PBEsol+D3 predicts that Ga$_4$Ge$_2$TeSe (I-4) (remark: doubtful: the gap is so narrow that the bands may be inverted) has a hole mass (harmonic mean over directions) of 0.058 m_e.
PBEsol+DMFT gives Cu2SnSiO6 (Pmm2) (+0.75% shear strain between [100] and [010]) (remark: not the ground state) a largest lasting moment of a d shell in the paramagnet of 0.859 μB and a largest instantaneous moment of a d shell of 0.941 μB.
HSE06 gives AlCuPtRu (Pmmm) a theoretical band gap of 0.00 eV.
PBEsol gives LaAg4 (I4/mmm) a formation energy of -0.17 eV per atom.
LDA predicts that ordered In$_{0.25}$Ga$_{0.75}$Sb (Pmm2) has a formation energy of -0.13 eV per atom.
DD-PBE0 predicts that Pb$_2$SrTe$_3$ (Immm) has a theoretical band gap of 1.60 eV.
PBEsol predicts that NbWTa$_4$ (P4/mmm) has an elastic constant C33 of 314.9 GPa, an elastic constant C44 of 60.72 GPa, a Drude plasma energy (mean over directions) of 7.426 eV, a Drude plasma energy (in the basal plane) of 8.072 eV, a Drude plasma energy (along c) of 5.927 eV and a resistivity times mean free path, ρλ (mean over directions) of 5.461 10⁻¹⁶ Ω m².
MS0 gives RuNb$_2$ (P-3m1) (at 2 GPa) a density of states within about 0.2 eV of the Fermi level of 0.416 states/eV per atom.
PET-OMat-S (machine-learned potential) gives AlInNa$_2$SeS$_3$ (P1) a lowest optical phonon at the zone centre (negative if imaginary) of 67.66 cm⁻¹.
MACE-MPA-0 (machine-learned potential) predicts that NaICl2 (C2/c) (-1% biaxial strain in the (001) plane) has a volume of 33.6 Å³ per atom.
r²SCAN predicts that Co$_2$Ru$_3$Nb (P-6m2) (remark: without LO-TO splitting) has a highest zone-center phonon of 261 cm⁻¹.
Tersoff (force field) predicts that Si$_3$C (C2/m) (biaxially strained by +0.75% in the (001) plane) (remark: without LO-TO splitting) has a highest zone-center phonon of 1148 cm⁻¹.
PBEsol predicts that B$_2$Sc$_3$N$_5$ (R3m) has a formation energy of -0.88 eV per atom.
r2SCAN+SOC predicts that BeCd2Zn2Te5 (R3m) (remark: doubtful: it includes the strain energy of another functional's geometry) has a formation energy of -0.48 eV per atom.
PET-OMat-S (machine-learned potential) gives CaPd3B (P4mm) a volume of 16.0 Å³ per atom.
r2SCAN+D3(BJ)-ATM gives SrBa$_2$SO$_6$ (Fm-3m) (remark: without LO-TO splitting) a highest zone-center phonon of 753 cm⁻¹.
r²SCAN gives Hg$_2$Cd$_2$Mg$_2$TeS$_5$ (C2) (under uniaxial strain of +1.5% in the [010] direction) a lowest optical phonon at the zone centre (negative if imaginary) of 18.38 cm⁻¹.
GLLB-SC predicts that BiBaO$_2$I (I4mm) (+2.25% [100]/[001] shear strain) has a theoretical band gap of 3.84 eV.
In the lab, unstrained NaH2N (Fddd) shows a volume of 11.79 Å³/atom (diffraction). LDA gives NaH2N (P-421m) (-0.5% biaxial strain in the (001) plane) a volume of 8.7 Å³ per atom.
AM05 gives V$_3$NbTi$_4$Si$_4$ (I-42m) a density of states within about 0.4 eV of the Fermi level of 0.621 states/eV per atom.
PBEsol gives VCuAl (I4mm) (on the lattice of TaCuAl) a resistivity from phonons at 300 K (in the basal plane) of 43.82 μΩ cm, a resistivity from phonons at 300 K (along c) of 126.0 μΩ cm, an electron-phonon coupling constant λ of 0.494 and an electrons' mean free path at 300 K of 2.951 nm.
LAK predicts that AgBa$_2$ (R-3m) has a density of states within about 0.2 eV of the Fermi level of 1.091 states/eV per atom and a mean Fermi velocity of 3.406 10⁵ m/s.
PBEsol+D3(BJ) gives K4SiGeAs4 (I222) an electron effective mass of 1.10 electron masses.
HSE06 gives WSnBaO6 (P312, #149) an electron effective mass of 0.70 electron masses.
r²SCAN gives HfAgCsF$_6$ (P312) (+2.25% [1-100]/[11-20] shear strain) a theoretical band gap of 3.90 eV.
r²SCAN predicts that ordered TiS$_{1.5}$Te$_{0.5}$ (P3m1) has a density of states within about 0.2 eV of the Fermi level of 0.324 states/eV per atom.
HSE12s+SOC predicts that ordered TaGe$_{0.25}$Si$_{1.75}$ (P4mm) has a volume of 14.6 Å³ per atom.
PBEsol gives Ga$_5$In$_2$P$_3$As$_4$ (R3m) a shear modulus (Hill average) of 39.21 GPa, a Young's modulus (Hill average) of 98.93 GPa, an elastic constant C11 of 126.9 GPa, an elastic constant C12 of 42.03 GPa and an elastic constant C13 of 35.48 GPa.
HSE06 gives GaAl$_4$Ni (P4/mmm) (using the NiAl$_4$Si cell parameters) a lowest optical phonon at the zone centre (negative if imaginary) of 153.6 cm⁻¹.
PET-OMAD-S (machine-learned potential) predicts that Pt$_3$Ru (Pm-3m) has a transverse speed of sound in a polycrystal of 2.422 km/s and an elastic Debye temperature of 330.6 K.
LDA gives In3GaSe4 (R3m) (remark: doubtful: it includes the strain energy of another functional's geometry) a formation energy of -0.49 eV per atom.
r²SCAN predicts that Ta$_2$P$_3$ (P-6m2) has a formation energy of -0.72 eV per atom.